## ReSTe (space group #160)
r2SCAN+D3(BJ) results
V/N: 21 A^3/atom
experiment: ReSTe (F-43m): volume 21.19 Å³/atom (diffraction)

## Na4NBr (space group #187)
GGA-PBE results
V/N: 23 A^3/atom

## MnPt3 (space group #221), in the unit cell of MnCo3
r²SCAN results
electronic DOS in a window of about ±0.2 eV centered on the Fermi energy: 0.544 states/eV per atom
spin polarization P close to the Fermi level: 39.30 %
max. atomic spin moment m_s: 3.229 μ_B
experiment: unstrained MnPt3 (Cu3Au type, Pm-3m): ordered moment 3.6 μB (for Mn, 77 K, neutron diffraction and magnetization)

## ordered In0.25Ga0.25Al0.5P (space group #160), +0.75% uniaxial deformation along [0001]
LDA results
directionally averaged hole effective mass (harmonic mean): 0.331 m₀

## Zr3Mo4CrN8 (space group #156), +1.6% uniaxial deformation along [0001]
PET-OMat-S (machine-learned potential) results
V/N: 11 A^3/atom

## ZnMnSb2 (space group #129)
PET-OMat-S (machine-learned potential) results
remark: not the ground state
enthalpy of formation: 0.2 eV per atom

## ReW2S3Se3, 2D sheet
rVV10 results
remark: doubtful
work function φ: 4.2 eV

## MgYAuSn (space group F-43m)
GGA-PBE results
V/N: 23 A^3/atom

## InGa2P2Sb (space group I-4m2)
GGA-PBEsol results
frequency of the lowest Γ-point optical mode (negative values denote imaginary frequencies): 59.68 1/cm

## Sr3MnO5 (space group #140)
PBE+U results
magnetization M: 0.0 Bohr magnetons per atom

## HfSSe, 2D sheet
LDA results
EA: 5.3 eV

## AlInSiGeO7 (space group #1)
MACE-MPA-0 (machine-learned potential) results
enthalpy of formation: -2.4 eV per atom

## ordered K0.5Li0.5HS (space group #115), external pressure of 16 GPa
GGA-PBEsol results
calculated direct band gap: 1.782 eV

## SiGe2P4 (space group P21/m)
PET-OMAD-S (machine-learned potential) results
remark: without LO-TO splitting
top zone-centre optical mode: 494 1/cm

## ordered Sc0.5In0.25Al0.25N (space group #12), under uniaxial strain of +2.4% in the [100] direction, other dimensions fixed
PET-OMat-S (machine-learned potential) results
E_strain: 7.228 meV per atom
longitudinal stress in uniaxial tension (+) or compression (−): 8.464 GPa

## Ge7SSe3Te3 (space group #8)
r²SCAN results
electron effective mass m*: 0.18 m₀

## MoSTe, 2D sheet
r²SCAN results
remark: doubtful
IP: 4.5 eV

## Cd2ZnS3 (space group I-4m2)
HSE06@PBE results
calculated direct band gap: 2.196 eV

## ZrTiN2 (space group P4/mmm)
GGA-PBE results
V/N: 11 A^3/atom

## Ta4WC5 (space group #166)
GGA-PBEsol results
V/N: 11 A^3/atom

## 6H-zinc monosulfide
r2SCAN+D3(BJ)-ATM results
average ε_∞: 5.420
experiment: ZnS (phase not stated): electronic permittivity 5.13

## AgPd2AuIn2 (space group #156), +1.6% (11-20) biaxial strain
GGA-PBEsol results
unit-cell edge length a: 4.601 angstrom
lattice parameter c: 5.761 angstrom
density: 11.95 g cm⁻³
average nearest-neighbor distance ⟨d_NN⟩: 2.753 angstrom
minimum first-shell distance around Ag: 2.740 angstrom
strain perpendicular to the (11-20) plane: -1.719 %

## WMoAl10 (space group P312), +2% uniaxial strain along [11-20], other dimensions held
GGA-PBE results
electronic DOS in a window of about ±0.4 eV centered on the Fermi energy: 0.197 states/eV per atom

## w-boron nitride (space group #186)
GGA-PBE results
electron effective mass m*: 0.41 m₀

## SnC (tin monocarbide) (space group #156)
HSE03 results
calculated direct band gap: 1.461 eV

## ordered Hg0.5Zn0.5O (space group #65), in the unit cell of CdZnO2
GGA-PBE results
calculated VBM–CBM gap: 0.0 eV

## Ta3VO10 (space group Pm), +1.2% biaxial strain in the (001) plane
LDA results
remark: doubtful
electron effective mass m*: 2.72 m₀

## La3Tl (space group #221), -1.2% (001) biaxial strain
rev-vdW-DF2 results
electronic DOS in a window of about ±0.2 eV centered on the Fermi energy: 1.291 states/eV per atom
Fermi velocity averaged over the Fermi surface: 2.961 10⁵ m/s

## AgLiTa2O6 (space group #146), in the unit cell of NaLiTa2O6
HSE06@PBE results
calculated VBM–CBM gap: 4.3 eV

## Cs3Tl2Cl5 (space group P4/mmm)
GGA-PBE results
electron effective mass m*: 0.48 m₀

## Nb3WO8 (space group #10), under biaxial strain of +2% in the (001) plane, other dimensions fixed
r²SCAN results
average nearest-neighbor distance ⟨d_NN⟩: 2.022 angstrom
minimum first-shell distance around Nb: 2.024 angstrom
maximum distance from Nb to its first-shell neighbors: 2.115 angstrom

## TaWCo6 (space group #123), -3.6% uniaxial deformation along [110]
GGA-PBE results
V/N: 12 A^3/atom